Computed values

With r2SCAN+rVV10, we obtain for ordered RuSe1.5S0.5 (space group #4) an E_form of -0.57 eV per atom. With DFT-r2SCAN, we obtain for Be2(BO3)F (space group #167) an average volume per atom of 10.1 A^3/atom. Experimentally, it has a volume of 10.16 Å³/atom (153 K, diffraction).